DFT results

- ordered Rb2Al2.5In0.5 in No. 44, -1% biaxial strain in the (001) plane: DFT-PBEsol mean atomic volume 31.8 Å³/atom
- La5SbBi4 in No. 87: vdW-DF3-opt1 mean atomic volume 35.2 Å³/atom
- SbGa2NAs2 in Imm2: MACE-MPA-0 (machine-learned potential) mean atomic volume 21.5 Å³/atom
- MnRuSi in No. 8: SevenNet-l3i5 (machine-learned potential) mean atomic volume 12.3 Å³/atom
- stannite-type Cu2CdSnTe4, +1.5% uniaxial strain along [100]: MACE-MPA-0 (machine-learned potential) mean atomic volume 31.3 Å³/atom
- ordered Hf0.5Zr0.5C in No. 123: DFT-PBEsol mean atomic volume 12.5 Å³/atom
- InGa2P2Sb in No. 44, +1.5% biaxial strain in the (010) plane: DFT-r2SCAN mean atomic volume 25.1 Å³/atom
- Ti2Ni7 in No. 69: PET-OMat-S (machine-learned potential) mean atomic volume 11.9 Å³/atom
- SrCaSb4O8 in No. 8: rev-vdW-DF2 mean atomic volume 17.4 Å³/atom
- Be2PN3 in No. 36: DFT-r2SCAN mean atomic volume 7.8 Å³/atom
- Ce4Pt3AuIn2 in No. 38: DFT-HSE06 mean atomic volume 22.8 Å³/atom
- VWIn in No. 156: rev-vdW-DF2 mean atomic volume 16.4 Å³/atom
- TiPt8 in No. 139, +0.5% uniaxial strain along [001]: EAM (force field) mean atomic volume 15.2 Å³/atom [experiment: unstrained TiPt8 (I4/mmm): volume = 14.96 Å³/atom (diffraction)]
- La4Ni6Au2SiGe7 in I-42m, +1% biaxial strain in the (001) plane: PET-OMAD-S (machine-learned potential) mean atomic volume 17.4 Å³/atom
- GdNiIn2 in No. 63: PET-OMat-S (machine-learned potential) mean atomic volume 21.3 Å³/atom
- CoRu6Cu5 in No. 71: DFT-PBEsol mean atomic volume 12.4 Å³/atom
- KCaTi2O6 in P4/mmm: DFT-PBEsol mean atomic volume 11.7 Å³/atom
- Zr6NiBi2 in No. 189: DFT-PBEsol mean atomic volume 21.5 Å³/atom
- Hf5Au3 in No. 123: DFT-HSE06 mean atomic volume 20.2 Å³/atom
- C6H12AgN2O8 in No. 2, at 8 GPa: HSE06+D3(BJ) mean atomic volume 7.3 Å³/atom
- Ge4Si7C in Pm: GFN1-xTB (tight binding) mean atomic volume 20.7 Å³/atom
- Li2MgCdBi2 in P-4m2: DFT (LDA) mean atomic volume 25.3 Å³/atom
- LaYSi2O7 in No. 12, C2 order with 67% unlike pairs: DFT-PBEsol mean atomic volume 13.6 Å³/atom
- GaAl4BAs6 in No. 156: DFT-HSE06 mean atomic volume 21.3 Å³/atom
- Mg3Ni2PdGa3 in No. 174: optPBE-vdW (remark: doubtful: it relaxed to a cell whose proportions differ from the given one's by over 8%) mean atomic volume 15.8 Å³/atom
- C25H20BrNO3 in P1, at 1.5 GPa: r2SCAN+D3(BJ) (remark: doubtful: the cell isn't fully relaxed) mean atomic volume 9.3 Å³/atom [experiment: C25H20BrNO3 (P1) at ambient pressure: volume = 10.47 Å³/atom (123 K, diffraction)]
- C5FeO5 in No. 15, +1% biaxial strain in the (001) plane: r2SCAN+D3(BJ) mean atomic volume 15.2 Å³/atom [experiment: unstrained C5FeO5 (C2/c): volume = 16.01 Å³/atom (diffraction)]
- Mo2Re2S5TeSe2 in No. 6, +1.5% uniaxial strain along [100]: HSE06+D3(BJ) mean atomic volume 17.9 Å³/atom
- Cs4K2SbP in No. 187, +2% uniaxial strain along [0001]: DFT-HSE06 mean atomic volume 47.5 Å³/atom
- CdSnAsSb in Cc: MACE-MPA-0 (machine-learned potential) mean atomic volume 32.5 Å³/atom
- CrMoRu6 in No. 187: DFT (LDA) mean atomic volume 13.1 Å³/atom
- La2NiGa10 in No. 139, +2% biaxial strain in the (100) plane: DFT-PBEsol mean atomic volume 18.9 Å³/atom